DFT-r2SCAN gives rhombohedral SbAsFeGaO₆ (space group R3, #146) (1/1 superlattice) (remark: not the ground state) a largest on-site spin moment of 4.076 μ_B.

MACE-MPA-0 (machine-learned potential) gives orthorhombic Fe₂PdPtNi₄ (space group Pmm2, #25) (1/1 superlattice) a cell volume per atom of 12.5 Å3/atom.

LDA+SOC gives monoclinic Ta₂Zr₂Si₃Ge (space group Pm, #6) a density of states N(E) averaged over approximately E_F ± 0.4 eV of 0.473 states/eV per atom.

DFT-PBEsol predicts that Ag2CuSn (space group Pm) has an average distance between Cu and its 12 nearest neighbours of 2.856 Å.

rev-vdW-DF2 gives a sheet of InGaS2 (two layers, turned 180°, S over a hollow) (remark: doubtful) an IP of 6.51 eV.

DFT-r2SCAN gives rhombohedral ordered NiSe₀.₅S₀.₅ (space group R3m, #160) (2/2 superlattice) a calculated density of 6.467 g/cc, a mean nearest-neighbour distance of 2.290 Å, a lattice constant a of 9.722 Å, a unit-cell edge length c of 12.90 Å, an average distance between S and its 5 nearest neighbours of 2.294 Å and an average distance between Se and its 5 nearest neighbours of 2.401 Å.

DFT-r2SCAN predicts that cubic FeMo (space group Pm-3m, #221) (1/1 superlattice) has a magnetization M of 1.08 μ_B/atom.

DFT-r2SCAN predicts that trigonal H₂CaCdO₂Cl₂ (space group P3m1, #156) (2/2 superlattice) has a calculated density of 3.453 g/cc, a mean nearest-neighbour distance of 1.730 Å, a lattice constant a of 3.780 Å, a unit-cell edge length c of 20.01 Å, an average distance between Cd and its 3 nearest neighbours of 2.295 Å and an average distance between Ca and its 3 nearest neighbours of 2.309 Å.

DFT-HSE06 gives a two-dimensional crystal of BiSbTe₃ a theoretical lowest direct bandgap of 1.375 eV.

DFT-PBEsol predicts that tetragonal BST 50/50 (space group P4/mmm, #123) (1/1 superlattice) has an electron effective mass m* of 0.55 m_0.

DFT-r2SCAN gives tetragonal Li₄Ag₂BiSb (space group P-4m2, #115) (1/1 superlattice) a calculated density of 6.330 g/cc, a mean nearest-neighbour distance of 2.882 Å, a lattice constant a of 4.743 Å, a unit-cell edge length c of 6.695 Å, an average distance between Bi and its 8 nearest neighbours of 2.935 Å and an average distance between Sb and its 8 nearest neighbours of 2.871 Å.

optB88-vdW gives orthorhombic FeMnB₂ (space group Pmc2₁, #26) a magnetization M of 0.78 μ_B/atom. Measurements on FeMnB2 (alloy, Pnma) find a saturation moment per atom of 0.6816 μB (magnetometry).

PBE+D3(BJ) predicts that a sheet of ZrS2 (two layers, turned 180°, S over a deeper S) has an electron affinity (EA) of 5.33 eV.

PET-OMat-S (machine-learned potential) predicts that monoclinic CoPtAl₂ (space group P2₁, #4) has a cell volume per atom of 13.6 Å3/atom.

DFT-PBE predicts that AgAuPdSn (space group Pmn21) (remark: doubtful: it includes the strain energy of another functional's geometry) has an enthalpy of formation of -0.18 eV per atom.

EAM (force field) gives gamma-TiAl (space group P4/mmm) (1 + 1 superlattice) a cell volume per atom of 16.7 Å3/atom.

rev-vdW-DF2 predicts that a two-dimensional crystal of niobium(IV) selenide (parallel bilayer, Se-on-Se stacking) has a vacuum work function of 5.76 eV.

DFT-r2SCAN gives Mn3Cu3Sn2 (space group P-6m2) (1 + 1 superlattice) a density of states N(E) averaged over approximately E_F ± 0.4 eV of 0.615 states/eV per atom, a spin polarisation near the Fermi level of -44.94 % and a largest on-site spin moment of 3.680 μ_B.

DFT-PBEsol predicts that orthorhombic ordered Hf₀.₅Ti₀.₅O₂ (space group Pmma, #51) (2/2 superlattice) has a cell volume per atom of 12.6 Å3/atom.

DFT-r2SCAN predicts that a sheet of Cd2AsBr (two layers, turned 180°, Cd over Cd) (remark: doubtful) has a vacuum work function of 4.61 eV.

PBEsol+SOC gives Pd3CoS2Te2 (space group P3m1) (remark: doubtful: the average over energy may be far from the value at the Fermi level itself, and can even change the other way) a density of states N(E) averaged over approximately E_F ± 0.4 eV of 0.702 states/eV per atom.

SevenNet-0 (machine-learned potential) gives a two-dimensional crystal of PtClBr (remark: doubtful: it includes the strain energy of another functional's geometry) an enthalpy of formation of -0.28 eV per atom.

DFT-PBE gives monoclinic AlGaP₂O₈ (space group C2, #5) (1/1 superlattice) a cell volume per atom of 14.0 Å3/atom.

SevenNet-0 (machine-learned potential) predicts that monoclinic Co₂Ni₂GeSi₃ (space group Pm, #6) has a cell volume per atom of 12.3 Å3/atom.